DFT results

Formula & Space group & System & Method & Result & expt. \\
\hline
α-Sn & Fd-3m & at 0.5 GPa & PBE+D3(BJ) & atomic volume 35.4 Å^3/atom & Sn (Fd-3m) at ambient pressure: volume = 34.19 Å³/atom (diffraction) \\
tetragonal In$_{2}$GaP$_{2}$As & I-4m2, tetragonal & - & GGA-PBEsol & a 4.090 Å; c-axis lattice parameter 17.51 Å; mass density 4.948 g/cm³; average nearest-neighbor distance 2.483 Å & - \\